crystal & symmetry & method & volume [Å³ per atom] & experiment \\
\hline
GaAsO4 & P21/c & r²SCAN+rVV10 & 9 & GaAsO4 (P3121): volume 13.63 Å³/atom (293 K, diffraction) \\